[HSE06@PBE] Bi₄Te₃Se₃, two-dimensional (2D) nanosheet, biaxial strain ε_∥ = +1.5%: theoretical electronic band gap = 1.19 eV
[HSE03] titanium tetrachloride [P2/c]: theoretical electronic band gap = 3.39 eV
[MEAM (force field)] Co₂Pd [Immm], under biaxial strain of +3% in the (001) plane: energy relative to the unstrained structure = 27.94 meV per atom, average in-plane stress (tensile positive) = 11.60 GPa
[DFT-PBEsol] manganese [Im-3m] (remark: not the ground state): B_0 = 258 GPa; vs experiment: Mn (I-43m): bulk modulus 131 GPa (powder, X-ray diffraction in a diamond anvil cell to 42 GPa)
[PBEsol0] Mg₂TiGeO₆ [R3]: theoretical min. direct gap = 5.719 eV
[DFT-r2SCAN] In₂YAlN₄ [Ama2]: effective mass of electrons = 0.16 m_0
[LAK] ScCo₃C [Pm-3m]: theoretical electronic band gap = 0.00 eV
[PET-OMat-S (machine-learned potential)] Sc₅In₂N₇ [C2/m], under biaxial strain of -2.25% in the (001) plane: energy relative to the unstrained structure = 15.90 meV per atom, average in-plane stress (tensile positive) = -9.712 GPa
[WC] AuAg₃In₂ [P-6m2]: DOS within ~0.2 eV of E_F = 0.230 states/eV per atom
[GFN1-xTB (tight binding)] Al₄As₃P [P-43m] (remark: without LO-TO splitting): highest optical phonon frequency at Γ = 387 1/cm
[DFT-r2SCAN] SnWS₅ [C2]: orientationally averaged effective hole mass (harmonic average) = 0.285 m_0
[vdW-DF2] Mo₂S₃Te [P3m1], under biaxial strain of -1.5% in the (0001) plane: theoretical electronic band gap = 0.46 eV